Computed values

[r2SCAN meta-GGA] Sn3Ge3Si2 in P3m1: volume = 26.5 Å³ per atom
[r2SCAN meta-GGA] Ba2HfZrP4 in P2/m: density of states within about 0.2 eV of the Fermi level = 0.121 states/eV per atom, shear modulus (Hill average) = 47.53 GPa, Young's modulus (Hill average) = 118.0 GPa, Poisson's ratio (Hill average) = 0.241, longitudinal speed of sound in a polycrystal = 4.989 km/s, transverse speed of sound in a polycrystal = 2.915 km/s
[MACE-MPA-0 (machine-learned potential)] FePt3 in P4/mmm: volume = 15.0 Å³ per atom [expt.: FePt3 (Pm-3m): volume = 14.42 Å³/atom (diffraction)]
[HSE06 hybrid DFT] HgPbSn2Te4 in P2/m: density of states within about 0.2 eV of the Fermi level = 0.204 states/eV per atom